Calculated properties

Q: What does SevenNet-l3i5 (machine-learned potential) give for Y2NiPtSb2 (#115)?
A: The VRH shear modulus G is 34.97 GPa, the VRH Young's modulus is 93.60 GPa, the ΔE_mix vs. F-43m YNiSb and F-43m YPtSb is -2.879 meV atom⁻¹, the Poisson's ratio (Voigt–Reuss–Hill average) is 0.338, the vL (polycrystal) is 4.184 km s⁻¹ and the transverse acoustic velocity vT in polycrystalline form is 2.069 km s⁻¹.

Task: estimate the Stillinger-Weber (force field) result for HgTe (F-43m).
Answer: VRH shear modulus G 14.42 GPa, VRH Young's modulus 38.85 GPa, single-crystal elastic constant C11 56.65 GPa, single-crystal elastic constant C12 35.14 GPa, single-crystal elastic constant C44 17.55 GPa and Poisson's ratio (Voigt–Reuss–Hill average) 0.347
When it is measured, the shear modulus is 14.7 GPa, the Young's modulus is 39.4 GPa (290 K, Hill average from single-crystal stiffnesses), the C11 is 54.8 GPa (zincblende, 290 K), the C12 is 36.6 GPa (cubic), the C44 is 20.4 GPa (single crystal, 290 K) and the Poisson's ratio is 0.344 (isotropic average of measured elastic constants).

Task: estimate the PET-OMAD-S (machine-learned potential) result for TaWMo2P4 (#25).
Answer: VRH shear modulus G 115.1 GPa, VRH Young's modulus 293.8 GPa and Poisson's ratio (Voigt–Reuss–Hill average) 0.277

Task: estimate the SevenNet-0+D3(BJ) (machine-learned potential) result for ordered In2Te1.5S1.5 (#1).
Answer: VRH shear modulus G 7.08 GPa, VRH Young's modulus 19.44 GPa, frequency of the highest optical mode at Γ in the computed cell 297.3 1/cm, ΔE_mix vs. Imm2 In2S3 and Imm2 In2Te3 18.89 meV atom⁻¹, Poisson's ratio (Voigt–Reuss–Hill average) 0.373 and vL (polycrystal) 2.576 km s⁻¹

Task: estimate the MACE-MPA-0+D3(BJ) (machine-learned potential) result for AlIn2Ga3N6 (#8).
Answer: VRH shear modulus G 83.50 GPa, VRH Young's modulus 212.4 GPa, frequency of the highest optical mode at Γ in the computed cell 706.1 1/cm, ΔE_mix vs. P31m AlIn5N6 and P31m AlGa5N6 34.76 meV atom⁻¹, Poisson's ratio (Voigt–Reuss–Hill average) 0.272 and Vickers hardness (empirical model) 12.61 GPa

Q: What does DFT-PBE give for ordered Zn0.5Cd0.5S (#115)?
A: The VRH shear modulus G is 23.86 GPa, the VRH Young's modulus is 63.36 GPa, the ΔE_mix vs. F-43m ZnS and F-43m CdS is 16.91 meV atom⁻¹, the Poisson's ratio (Voigt–Reuss–Hill average) is 0.328, the vL (polycrystal) is 4.615 km s⁻¹ and the transverse acoustic velocity vT in polycrystalline form is 2.336 km s⁻¹.

Task: estimate the PET-OMat-S+D3(BJ) (machine-learned potential) result for Se (#5).
Answer: VRH shear modulus G 14.99 GPa, VRH Young's modulus 37.54 GPa and Poisson's ratio (Voigt–Reuss–Hill average) 0.252
Experimentally, Se (amorphous) has a shear modulus of 3.74 GPa (glass, listed for glass transition range), a Young's modulus of 10.21 GPa (derived from measured elastic constants) and a Poisson's ratio of 0.33.

Q: What does GFN1-xTB (tight binding) give for In2GaAl3P6 (#8)?
A: The VRH shear modulus G is 32.81 GPa, the VRH Young's modulus is 85.07 GPa, the frequency of the highest optical mode at Γ in the computed cell is 376.1 1/cm, the ΔE_mix vs. R3m GaAlP2 and R3m InAlP2 is -36.35 meV atom⁻¹, the Poisson's ratio (Voigt–Reuss–Hill average) is 0.297 and the Vickers hardness (empirical model) is 4.954 GPa.

Q: What does MEAM (force field) give for Si3C5 (P-43m)?
A: The VRH shear modulus G is 168.2 GPa, the VRH Young's modulus is 389.9 GPa, the ΔE_mix vs. Fd-3m Si and Fd-3m C is -128.1 meV atom⁻¹, the Poisson's ratio (Voigt–Reuss–Hill average) is 0.159, the Vickers hardness (empirical model) is 25.39 GPa and the vL (polycrystal) is 10.85 km s⁻¹.

Q: What does PET-OMAD-S (machine-learned potential) give for HfTiSi4 (Amm2)?
A: The VRH shear modulus G is 94.47 GPa, the VRH Young's modulus is 229.1 GPa, the Poisson's ratio (Voigt–Reuss–Hill average) is 0.213, the vL (polycrystal) is 6.416 km s⁻¹, the transverse acoustic velocity vT in polycrystalline form is 3.876 km s⁻¹ and the Debye characteristic temperature from elastic data is 518.4 K.

Task: estimate the PET-OMat-S (machine-learned potential) result for Si4GeC3 (P-43m).
Answer: VRH shear modulus G 113.5 GPa, VRH Young's modulus 273.8 GPa, ΔE_mix vs. F-43m SiGe and F-43m SiC 379.3 meV atom⁻¹, Poisson's ratio (Voigt–Reuss–Hill average) 0.206, Vickers hardness (empirical model) 17.14 GPa and vL (polycrystal) 9.271 km s⁻¹

Task: estimate the SevenNet-0 (machine-learned potential) result for RuNbO4 (Cmmm).
Answer: VRH shear modulus G 59.46 GPa and VRH Young's modulus 163.6 GPa

Task: estimate the MACE-MPA-0 (machine-learned potential) result for La2AlGaO6 (#148).
Answer: VRH shear modulus G 91.68 GPa, VRH Young's modulus 235.2 GPa, frequency of the highest optical mode at Γ in the computed cell 687.6 1/cm and ΔE_mix vs. R-3c LaGaO3 and R-3c LaAlO3 3.047 meV atom⁻¹

Task: estimate the MACE-MPA-0 (machine-learned potential) result for La4AsN3 (#221).
Answer: VRH shear modulus G 55.86 GPa, VRH Young's modulus 140.4 GPa, frequency of the highest optical mode at Γ in the computed cell 257.5 1/cm, Poisson's ratio (Voigt–Reuss–Hill average) 0.256, vL (polycrystal) 5.129 km s⁻¹ and transverse acoustic velocity vT in polycrystalline form 2.936 km s⁻¹

Task: estimate the MACE-MPA-0 (machine-learned potential) result for Zn2SnGeO6 (R3).
Answer: VRH shear modulus G 40.53 GPa, VRH Young's modulus 111.4 GPa, frequency of the highest optical mode at Γ in the computed cell 606.5 1/cm, Poisson's ratio (Voigt–Reuss–Hill average) 0.375, vL (polycrystal) 5.696 km s⁻¹ and transverse acoustic velocity vT in polycrystalline form 2.549 km s⁻¹

Q: What does PET-OMat-S (machine-learned potential) give for Ni2GaSb (Pmn21)?
A: The VRH shear modulus G is 34.13 GPa, the VRH Young's modulus is 91.77 GPa, the Poisson's ratio (Voigt–Reuss–Hill average) is 0.344, the vL (polycrystal) is 4.157 km s⁻¹, the transverse acoustic velocity vT in polycrystalline form is 2.026 km s⁻¹ and the Debye characteristic temperature from elastic data is 272.2 K.

Task: estimate the PET-MAD-S 1.6+D3(BJ) (machine-learned potential) result for Li2TiMoO6 (#146).
Answer: VRH shear modulus G 59.33 GPa, VRH Young's modulus 150.8 GPa, single-crystal elastic constant C11 206.4 GPa, single-crystal elastic constant C12 55.50 GPa, single-crystal elastic constant C13 59.45 GPa and single-crystal elastic constant C33 225.0 GPa

Q: What does DFT-PBEsol give for CaCdS2O8 (#38)?
A: The VRH shear modulus G is 30.04 GPa and the VRH Young's modulus is 79.44 GPa.

Q: What does PET-MAD-S 1.6 (machine-learned potential) give for ZrGe2Si3N8 (#6)?
A: The VRH shear modulus G is 32.04 GPa, the VRH Young's modulus is 91.00 GPa, the frequency of the highest optical mode at Γ in the computed cell is 1036 1/cm, the Poisson's ratio (Voigt–Reuss–Hill average) is 0.420, the vL (polycrystal) is 7.412 km s⁻¹ and the transverse acoustic velocity vT in polycrystalline form is 2.752 km s⁻¹.

Task: estimate the PET-OMat-S (machine-learned potential) result for Zn4SSeTe2 (#38).
Answer: VRH shear modulus G 24.60 GPa and VRH Young's modulus 63.51 GPa

Q: What does PET-OMat-S (machine-learned potential) give for PdNiGaAl (#99)?
A: The VRH shear modulus G is 45.07 GPa, the VRH Young's modulus is 122.4 GPa, the single-crystal elastic constant C11 is 177.0 GPa, the single-crystal elastic constant C12 is 124.6 GPa, the single-crystal elastic constant C13 is 130.0 GPa and the single-crystal elastic constant C33 is 170.3 GPa.

Task: estimate the MACE-MPA-0 (machine-learned potential) result for ordered Sc0.5In0.5N (#141).
Answer: VRH shear modulus G 106.0 GPa, VRH Young's modulus 266.5 GPa, single-crystal elastic constant C11 302.5 GPa, single-crystal elastic constant C12 113.5 GPa, single-crystal elastic constant C13 131.5 GPa and single-crystal elastic constant C33 288.6 GPa

Task: estimate the PET-MAD-S 1.6 (machine-learned potential) result for Sc (Fm-3m).
Answer: VRH shear modulus G 19.99 GPa, VRH Young's modulus 52.29 GPa, single-crystal elastic constant C11 58.35 GPa, single-crystal elastic constant C12 38.83 GPa, single-crystal elastic constant C44 32.18 GPa and Poisson's ratio (Voigt–Reuss–Hill average) 0.308
In experiments on Sc (hexagonal, P63/mmc), the shear modulus is 29.1 GPa. In experiments on Sc (α, P63/mmc), the Poisson's ratio is 0.279. In experiments on Sc (α, hcp, P63/mmc), the Young's modulus is 75.2 GPa (300 K).

Task: estimate the PET-MAD-S 1.6 (machine-learned potential) result for ordered Sr0.5Ca0.5H2 (#26).
Answer: VRH shear modulus G 32.17 GPa, VRH Young's modulus 77.03 GPa, Poisson's ratio (Voigt–Reuss–Hill average) 0.197, vL (polycrystal) 5.578 km s⁻¹, transverse acoustic velocity vT in polycrystalline form 3.426 km s⁻¹ and Debye characteristic temperature from elastic data 475.1 K